Experimentally, SmRh2 (Fd-3m) has a = 7.539 Å (MgCu2 type).
Q: What does AM05 give for C15 SmRh$_2$?
A: The cell parameter a is 7.490 Å.

Task: estimate the HSE06+D3 result for monoclinic Bi$_7$O$_5$F$_{11}$ in C2.
Answer: ΔH$_f$ -2.07 eV per atom

In experiments on CdCr2O4 (Fd-3m), the highest zone-centre phonon is 647 cm⁻¹ (cubic spinel, single crystal, 290 K, Raman scattering).
Q: What does r2SCAN+D3 give for spinel CdCr$_2$O$_4$ (remark: without LO-TO splitting)?
A: The maximum zone-center phonon frequency (no LO-TO splitting) is 697 cm⁻¹.

In the lab, GaNb4S8 (F-43m) shows a = 9.987 Å (50 K, diffraction).
Q: What does HSE06 give for lacunar spinel GaNb$_4$S$_8$?
A: The cell parameter a is 9.991 Å.